GGA-PBEsol run on IrNiRhAl4 in Amm2, no. 38 finished: atomic volume = 14 Å3/atom
r²SCAN run on rock-salt scandium mononitride in Fm-3m, no. 225, cadmium on the scandium site, sublattice concentration 1/27 finished: lattice parameter a = 4.508 Å, doped-site bond distance d_avg, averaged over the 6 nearest neighbours = 2.370 Å, volumetric strain based on volume per atom = 0.635 %
r²SCAN run on AuAgIn in I4mm, no. 107 finished: lattice parameter a = 3.629 Å, length of lattice vector c = 8.744 Å
SevenNet-l3i5 (machine-learned potential) run on Bi3NbO7 in C2221, no. 20, neutral oxygen monovacancy (site 3 of 5), 44-atom cell, chemical potentials of the pure elements finished: formation energy = 3.1 eV
r²SCAN run on Ba2Au4In3Sb in P-4m2, no. 115, neutral gold monovacancy (site 1 of 3), 30-atom supercell finished: avg. 1NN radial relaxation around the defect (+ outward, − inward) = -0.164 Å, largest displacement magnitude among host-lattice atoms = 0.169 Å
r2SCAN+rVV10 run on Y7Ni2Se2 in Imm2, no. 44 (remark: doubtful: it includes the strain energy of another functional's geometry) finished: ΔHf = -0.9 eV atom⁻¹
HSE run on (10-10)-oriented HfCuZn surface in P-62m, no. 189, 5.8 Å thick film finished: DOS within ~0.2 eV of EF = 0.714 states/eV per atom
rev-vdW-DF2 run on ordered In0.5Ga0.5Se in Imm2, no. 44, nanosheet, thickness 1 layer finished: E_vac − E_VBM = 6.0 eV
GGA-PBEsol run on Au2SnBi2 in P21/m, no. 11 finished: shortest interatomic distance = 2.721 Å
r²SCAN run on Zr2Ga in P63/mmc, no. 194, neutral native zirconium interstitial, 36-atom supercell finished: largest displacement magnitude among host-lattice atoms = 1.251 Å
GW (G₀W₀@r2SCAN) run on ZnPSeS2 in C2/m, no. 12, nanosheet, thickness 1 layer finished: calculated minimum direct energy gap = 4.225 eV
r²SCAN run on (100)-oriented Pd5Ag4 surface in I4/mmm, no. 139, 16.8 Å thick film finished: work function φ = 4.5 eV
HSE run on Y2C, (11-20) film, about 7 Å thick, with Sc for the outermost Y finished: calculated VBM–CBM gap = 0.0 eV
HSE run on YPt4GaAl2 in R-3m, Si substituting for Ga, 1 in 4 finished: DOS within ~0.4 eV of EF = 0.194 states/eV per atom
SOGGA run on (100)-oriented ordered In0.8Ga0.2N surface in Imm2, no. 44, 6.9 Å thick film finished: calculated VBM–CBM gap = 0.7 eV; vs measured: In0.8Ga0.2N (alloy, P63mc): band gap 0.98 eV (film, 10 K, photoluminescence)
GGA-PBEsol run on RhPd8 in I4/mmm, (110) surface, 17.4 Å film finished: work function φ = 5.2 eV
HSE run on Au6Sn2Bi in C2/c, (001) surface, 14.0 Å film finished: calculated VBM–CBM gap = 0.0 eV
HSEsol run on (100)-oriented NaLiSeO4 surface in I-4, no. 82, 7.9 Å thick film finished: calculated minimum direct energy gap = 5.922 eV
BEEF-vdW run on (11-20)-oriented Ca4Mg3 surface in R-3, no. 148, 14.9 Å thick film finished: work function φ = 3.0 eV
vdW-DF run on InSb3S2Te4 in P1, no. 1, nanosheet, thickness 1 layer finished: hole effective mass mh* harmonically averaged over directions = 0.505 m_e
mBEEF run on BaCa2Au2 in Cmc21, no. 36 (remark: doubtful) finished: DOS within ~0.2 eV of EF = 0.690 states/eV per atom
HSE06+D3(BJ) run on Ge2SSe3 in Cm finished: calculated largest gap near EF = 2.156 eV, calculated E_LUMO − E_HOMO = 2.156 eV
HSE run on (100)-oriented Cu8GaAl2 surface in P-1, no. 2, 3.5 Å thick film finished: work function φ = 4.2 eV
r²SCAN run on ordered LaZn2In0.25Ga0.75 in Fmm2, no. 42 finished: DOS within ~0.4 eV of EF = 0.391 states/eV per atom, formation energy referenced to the Pmma phases of LaZn2In and LaZn2Ga = 8.404 meV/atom
sX-LDA run on (100)-oriented BaIn2Ir4Sn4 surface in I-42m, no. 121, 10.6 Å thick film finished: calculated VBM–CBM gap = 0.0 eV
r2SCAN+rVV10 run on MoReS4 in Pmmn, no. 59, nanosheet, thickness 1 layer (remark: doubtful: it includes the strain energy of another functional's geometry) finished: ΔHf = -0.7 eV atom⁻¹
r2SCAN+SOC run on MgPtCu4 in F-43m, no. 216 finished: DOS within ~0.4 eV of EF = 0.351 states/eV per atom
r²SCAN run on Ti3VC3N in Cm, no. 8 finished: lattice parameter a = 5.219 Å, cell length b = 3.013 Å, length of lattice vector c = 9.958 Å, D_calc = 5.268 g/cc, average nearest-neighbor distance ⟨dNN⟩ = 2.113 Å, mean separation ⟨d⟩ between vanadium and its 6 closest neighbors = 2.099 Å
SCAN+rVV10 run on Ag8PdZnAl2 in Cm, no. 8, near pair (remark: doubtful: it includes the strain energy of another functional's geometry) finished: pair binding energy (negative = bound) = -0.035 eV
vdW-DF3-opt2 run on ZrPd2Sb in P63/mmc, Ga substituting for Sb, 1 in 8 finished: DOS within ~0.4 eV of EF = 0.554 states/eV per atom
r²SCAN run on Sr2Ta2O7 (strontium pyrotantalate) in C2/m, no. 12, (110) face, 16.7 Å thick film finished: electron affinity (EA) = 1.8 eV
HSE03 run on SnPt2STe5 in Cm, no. 8 finished: calculated VBM–CBM gap = 0.0 eV